Calculated properties

Ga2AlAs3 (Imm2, no. 44), biaxially strained by +1.6% in the (001) plane | HSEsol | calculated band-gap energy: 1.41 eV
CdSnO3 (R32, no. 155) | PBE (remark: doubtful) | hole eff. mass (directional harmonic avg.): 1.700 m_0
SnGe4S2Se3 (R3m, no. 160), +2% biaxial (10-10) strain at constant perpendicular cell length | PBE | energy difference ΔE with respect to the unstrained lattice: 4.734 meV atom⁻¹ | average in-plane stress (tensile positive): 1.495 GPa
RbPb2PBr2 (P-6m2, no. 187), +2% biaxial (0001) strain at constant perpendicular cell length | HSE06@PBE | calculated band-gap energy: 0.48 eV
KAuH2O2 (Pm), on the lattice of KAgH2O2 | r²SCAN | calculated band-gap energy: 0.36 eV
CoPdTe4 (P2/m, no. 10), biaxially strained by -1.6% in the (001) plane | LDA | cell volume per atom: 21.8 Å^3/atom
BN (Fmm2, no. 42) | PBE0@PBE | calculated minimum vertical band gap: 6.639 eV; vs measured: BN (hexagonal layered, P63/mmc): smallest direct gap = 6.36 eV (film, 300 K, photocurrent excitation spectroscopy)
Ba2PCl (R-3m), +1.5% uniaxial strain along [1-100] | HSE06@PBE | calculated band-gap energy: 1.67 eV
Ba2AlTaO6 (P4/mmm, no. 123) | PBE (remark: doubtful: it includes the strain energy of another functional's geometry) | formation energy per atom: -2.93 eV atom⁻¹
WMoS2Te2 (P3m1, no. 156), biaxially strained by +1.5% in the (0001) plane | PET-OMat-S+D3(BJ) (machine-learned potential) | min. optical phonon freq. at Γ (imag. as negative): 29.85 cm⁻¹
Ag4ClI3 (P3m1) | PBE+D3(BJ) | calculated minimum vertical band gap: 1.102 eV
In6NP3Sb2 (P3m1) | MACE-MPA-0 (machine-learned potential) | Voigt–Reuss–Hill shear modulus: 14.68 GPa | polycrystalline Young's modulus (Hill): 40.56 GPa | elastic constant C11: 75.83 GPa | elastic constant C12: 50.37 GPa | elastic constant C13: 41.47 GPa | elastic constant C33: 94.40 GPa